AgOF (space group Immm) by HSE06 -> calculated minimum direct energy gap 1.67 eV, calculated band gap with SOC 1.63 eV
CoNbTe2 (space group P2_1/c) by r²SCAN+rVV10 -> formation energy per atom -0.37 eV per atom
CdSnP2 chalcopyrite(102) surface by the study of adsorption in HSE06+D4 (starting from r²SCAN+rVV10's structures) -> ΔE_ads(CO) at the HSE06-D4 level -1.07 eV
Y12Ni6Ge (space group Im-3) by r2SCAN -> G 25 GPa, elastic modulus (E) 66 GPa
ordered Mg0.75Hg0.25Te (space group P-43m), Na-for-Hg substitution (Na_Hg) by r²SCAN+rVV10, against HSE06's band edges -> acceptor ionisation energy (EA − EV) 0.42 eV, energy separation between the deepest defect level and the nearest band edge 0.42 eV, defect luminescence band maximum 1.26 eV, classical carrier capture barrier ΔEb 1.29 eV
Sr2CaZr3O9 (space group P4/mmm) by r²SCAN+rVV10 -> magnetization M 0.00 Bohr magnetons per atom
ordered Rb1.5K0.5O (space group C2/m), O vacancy (V_O) by the study of a defect (r²SCAN, against HSE06's band edges) -> O vacancy formation energy under O-poor conditions with the Fermi level at mid-gap 0.90 eV
Sr3Pd7B2 (space group R-3m) by r2SCAN -> B0 99 GPa
rhombohedral C60 polymer (C) (space group R-3m), Mn on C's site by r²SCAN+rVV10, against HSE06's band edges -> donor CTL below the CB minimum 0.48 eV, energy separation between the deepest defect level and the nearest band edge 0.48 eV
TbNi2B2C (space group I4/mmm) by r2SCAN -> V/N 10.8 Å3/atom [experiment: volume 10.96 Å³/atom (diffraction)]
AlSe(0001) surface (space group R3m) by r2SCAN -> E_surf 0.03 J/m²
Ge2BP (space group I-42d), (001) surface by r2SCAN -> E_surf 1.32 J/m²
ordered Sr2MnSn0.25Ge1.75OS6 (space group Cm) by HSE06 -> calculated VBM–CBM gap 3.37 eV
Hf4N3 (space group R3m) by LDA (remark: the magnetic order is undecided) -> magnetization M 0.08 Bohr magnetons per atom
Mo7SeF48(100) surface (space group Im-3m) by r²SCAN+rVV10 -> E_surf 0.03 J/m²
U2ScNi9 (space group R3m), (0001) surface by r2SCAN -> E_surf 2.01 J/m²
CaZn2F6 (space group Pbcn), ion: Mn2+ by a hybrid's calculation of manganese's light (HSE06 ΔSCF on r²SCAN+U's structure, scaled to measurement) -> Eem(Mn²⁺) 2.322 eV
Ba2HoAsO6 (space group Fm-3m) by r2SCAN -> crystal density 7.42 g/cm3, E_hull (compound itself excluded from the hull) 51 meV/atom
Ca2CuO3 (space group Immm), (110) surface by r2SCAN -> E_surf 1.03 J/m²
Cu7Ag (space group P4/mmm) by r2SCAN -> B0 152 GPa
Mg2ZrTl (space group P4/mmm) by r2SCAN -> V/N 21.6 Å3/atom
Ga24ReB7N32 (space group P1) by r2SCAN -> V/N 10.3 Å3/atom
α-Cs2MoO4(101) surface (space group Pnma) by r²SCAN+rVV10 -> E_surf 0.31 J/m²
CuCdGaS3 (space group Cm) by HSE06+D3 -> calculated VBM–CBM gap 1.55 eV